Calculated properties

- rhombohedral CoCu5Sn6 [R-3, No. 148], under biaxial strain of -1.5% in the (0001) plane: DFT-PBE density of states within about 0.4 eV of the Fermi energy 0.431 states/eV per atom, energy difference ΔE with respect to the unstrained lattice 4.473 meV per atom, mean in-plane normal stress in the tension-positive convention -2.392 GPa
- hexagonal HfTa5N6 [P-6m2, No. 187]: DFT-PBE density of states within about 0.4 eV of the Fermi energy 0.211 states/eV per atom
- trigonal MoNb2N3 [P-3m1, No. 164]: DFT-PBE density of states within about 0.4 eV of the Fermi energy 0.609 states/eV per atom
- monoclinic Nb2VN3 [C2/m, No. 12]: DFT-PBEsol density of states within about 0.4 eV of the Fermi energy 0.296 states/eV per atom
- monoclinic TiMo2SnS8 [C2/m, No. 12], ε_biax = +1.6% in the (001) plane, all other strains zero: DFT-r2SCAN density of states within about 0.4 eV of the Fermi energy 0.489 states/eV per atom, energy difference ΔE with respect to the unstrained lattice 3.736 meV per atom, mean in-plane normal stress in the tension-positive convention 1.971 GPa
- monoclinic Pt4Ni4Pd3Si5 [Pm, No. 6], [010]–[001] shear strain: +0.75%: DFT-PBE density of states within about 0.4 eV of the Fermi energy 0.495 states/eV per atom
- Y3Al2 [P42/mnm]: DFT-PBE density of states within about 0.4 eV of the Fermi energy 1.191 states/eV per atom
- hexagonal TaVN2 [P-6, No. 174], uniaxial [1-100] strain of +1.5%, laterally clamped: LAK (remark: doubtful) density of states within about 0.4 eV of the Fermi energy 0.251 states/eV per atom
- Ta3C2Si [P63/mmc]: DFT-PBEsol density of states within about 0.4 eV of the Fermi energy 0.433 states/eV per atom
- orthorhombic TiTaNbRu3 [Pmm2, No. 25], under biaxial strain of -0.75% in the (001) plane: DFT-PBEsol density of states within about 0.4 eV of the Fermi energy 0.754 states/eV per atom, energy difference ΔE with respect to the unstrained lattice 1.363 meV per atom, mean in-plane normal stress in the tension-positive convention -2.227 GPa
- trigonal Hf2S2TeSe [P3m1, No. 156]: optB88-vdW density of states within about 0.4 eV of the Fermi energy 0.124 states/eV per atom
- monoclinic In3Ag5O4 [Pm, No. 6]: DFT-PBE density of states within about 0.4 eV of the Fermi energy 0.164 states/eV per atom
- trigonal Ga3Al3NSb5 [P3m1, No. 156]: DFT-PBE density of states within about 0.4 eV of the Fermi energy 0.159 states/eV per atom
- hexagonal WMo6C7 [P-6m2, No. 187], under 6 GPa pressure: DFT-PBEsol density of states within about 0.4 eV of the Fermi energy 0.212 states/eV per atom
- cubic MoGe [P213, No. 198]: rev-vdW-DF2 density of states within about 0.4 eV of the Fermi energy 0.723 states/eV per atom
- rhombohedral Ta2SSe3 [R3m, No. 160]: PBE+D3(BJ) (remark: doubtful) density of states within about 0.4 eV of the Fermi energy 0.619 states/eV per atom
- tetragonal Sr4MoFe3O12 [P4/mmm, No. 123], uniaxial [100] strain of +3%, laterally clamped: DFT-PBEsol density of states within about 0.4 eV of the Fermi energy 0.287 states/eV per atom, near-E_F spin polarization -35.52 %, maximum local spin moment 3.293 μB, σ_uniaxial (tensile > 0) 7.518 GPa
- L12 Pt3Mn [Pm-3m], spins alternating (110) planes: DFT-PBE density of states within about 0.4 eV of the Fermi energy 0.847 states/eV per atom, maximum local spin moment 3.789 μB, ΔE vs. FM start 19.73 meV per Mn atom; vs measured: Pt3Mn (Pm-3m): ordered moment 3.6 μB (for Mn, 77 K, neutron diffraction with magnetization)
- trigonal Mo3Si5C8 [P3m1, No. 156], under biaxial strain of -0.75% in the (0001) plane: DFT-r2SCAN density of states within about 0.4 eV of the Fermi energy 0.375 states/eV per atom, energy difference ΔE with respect to the unstrained lattice 2.133 meV per atom, mean in-plane normal stress in the tension-positive convention -3.675 GPa
- hexagonal HfCo6Ge6 [P6/mmm, No. 191]: DFT-r2SCAN density of states within about 0.4 eV of the Fermi energy 0.569 states/eV per atom
- monoclinic NbAsP [Cm, No. 8], under 12 GPa pressure: DFT-PBEsol (remark: doubtful: the average over energy may be far from the value at the Fermi level itself, and can even change the other way) density of states within about 0.4 eV of the Fermi energy 0.146 states/eV per atom
- tetragonal MnFe2PdNi8 [P4mm, No. 99]: DFT-PBE density of states within about 0.4 eV of the Fermi energy 0.862 states/eV per atom, near-E_F spin polarization -43.23 %, maximum local spin moment 3.357 μB
- Ru2Co2NiSi10 [Cm], +3% biaxial strain in the (001) plane: BLYP density of states within about 0.4 eV of the Fermi energy 0.378 states/eV per atom
- trigonal AlB2As3 [P3m1, No. 156], under biaxial strain of -0.8% in the (0001) plane: rVV10 density of states within about 0.4 eV of the Fermi energy 0.230 states/eV per atom, energy difference ΔE with respect to the unstrained lattice 2.063 meV per atom, mean in-plane normal stress in the tension-positive convention -2.208 GPa
- tetragonal Ba3RuTi2O9 [P4/mmm, No. 123]: DFT-PBE (remark: doubtful) density of states within about 0.4 eV of the Fermi energy 0.239 states/eV per atom, maximum local spin moment 0.453 μB
- CsPd2F5 [Imma], +2.25% biaxial strain in the (001) plane, other dimensions held: DFT-PBE density of states within about 0.4 eV of the Fermi energy 0.546 states/eV per atom, energy difference ΔE with respect to the unstrained lattice 4.171 meV per atom, mean in-plane normal stress in the tension-positive convention 1.710 GPa
- Nb6CN2 [P312]: DFT-PBEsol density of states within about 0.4 eV of the Fermi energy 0.367 states/eV per atom
- orthorhombic Ti2TaCu6Pt3 [Pmm2, No. 25]: DFT-PBE density of states within about 0.4 eV of the Fermi energy 1.047 states/eV per atom
- trigonal Ru3PtNi3Ge4 [P3m1, No. 156], under biaxial strain of -2.25% in the (0001) plane: DFT-PBE density of states within about 0.4 eV of the Fermi energy 0.707 states/eV per atom
- orthorhombic GaIn2As3 [Cmcm, No. 63], under 6 GPa pressure: DFT (LDA) density of states within about 0.4 eV of the Fermi energy 0.487 states/eV per atom
- tetragonal Nb4Pd3P8 [P-4m2, No. 115], under 6 GPa pressure: AM05 density of states within about 0.4 eV of the Fermi energy 0.400 states/eV per atom
- trigonal TaSiC2 [P3m1, No. 156], under biaxial strain of +1% in the (10-10) plane: RPBE density of states within about 0.4 eV of the Fermi energy 0.326 states/eV per atom